First-principles data

ordered CuCrP0.5As0.5 (P4mm), [110]–[001] shear strain: +3.6%
functional: PBEsol
net moment: 0.03 μB/atom

Fe3CoB4 (Pm), -1% uniaxial strain along [001]
functional: LDA
net moment: 0.46 μB/atom

NiNaKF4 (Fmm2), biaxially strained by +2% in the (110) plane
functional: PW91
net moment: 0.00 μB/atom

Cd4Mn2Se3Te3 (Pm), -3.6% biaxial strain in the (001) plane, other dimensions held
functional: PBE
net moment: 0.83 μB/atom

FeNa2O3 (Cmc2_1)
functional: vdW-DF2
net moment: 0.00 μB/atom

PdCo3Sb8 (R-3)
functional: PBE
net moment: 0.00 μB/atom

MgNi2O4 (Fd-3m)
functional: PBE
net moment: 0.29 μB/atom

VO2 (vanadium dioxide) (I4_1/amd), at p = 3 GPa
functional: PBEsol
net moment: 0.33 μB/atom

AgCrS2 (silver chromium disulfide) (R3m), +1% uniaxial strain parallel to [0001]
functional: r²SCAN
net moment: 0.75 μB/atom

VTaO4 (Cmmm), at p = 5 GPa
functional: PBEsol
net moment: 0.32 μB/atom

VSiCSn (P3m1)
functional: PBE
net moment: 0.79 μB/atom

Bi2NiAuTl2 (Pna2_1)
functional: PBE
net moment: 0.00 μB/atom

ZnMnSe2 (C2/m), biaxially strained by +2% in the (001) plane
functional: LDA
net moment: 0.00 μB/atom

Co4Mn2GeSb (R-3m), biaxially strained by -1% in the (0001) plane
functional: PBE
net moment: 1.37 μB/atom

Ni2AlFe (P4/mmm), +3% uniaxial strain along [001], other dimensions held
functional: revPBE
net moment: 0.88 μB/atom

Fe2BiScO6 (P4/mmm)
functional: PBE
net moment: 0.50 μB/atom

AuAlCr4S8 (F-43m), spins ferromagnetic
functional: PBE
net moment: 0.86 μB/atom

In6Fe6Ta (P6/mmm)
functional: PBE
net moment: 1.02 μB/atom

Ru2GdSi2 (I4/mmm)
functional: LDA
net moment: 1.41 μB/atom
experimental value: saturation moment per atom 1.4 μB (ThCr2Si2-type tetragonal, forced ferromagnetic, single crystal, 5 K, magnetization)

NbVO4 (P-42_1m)
functional: PW91
net moment: 0.33 μB/atom

PtCo6Mn (P4/mmm)
functional: r²SCAN
remark: doubtful
net moment: 0.45 μB/atom

Co5Ru (P2/m)
functional: revPBE
net moment: 1.43 μB/atom

WCrSn2Te6, freestanding sheet
functional: PBEsol
net moment: 0.25 μB/atom

FeKGeO4 (P31c)
functional: r²SCAN
net moment: 0.00 μB/atom

VMoS3Se (P3m1)
functional: PBE+D3(BJ)
net moment: 0.14 μB/atom

CoMo2MnGe2 (P3m1)
functional: vdW-DF-cx
net moment: 0.50 μB/atom

MoNbV2O8 (Cmmm)
functional: PBE
net moment: 0.33 μB/atom

Mn5FeSn2 (Amm2)
functional: PBE
net moment: 1.31 μB/atom

L10 FeNi (P4/mmm)
functional: PW91
net moment: 1.64 μB/atom
experimental value: Fe0.5Ni0.5 (alloy, Fm-3m): saturation moment per atom 1.56 μB (single crystal, 300 K, disordered, volume magnetization)

VWNb2O8 (C2/m)
functional: HSE06
remark: not the ground state
net moment: 0.29 μB/atom

MnMoO4 (Cmmm)
functional: PBEsol
net moment: 0.41 μB/atom

ordered CrHf0.5Zr0.5N2 (Cmmm)
functional: WC
net moment: 0.72 μB/atom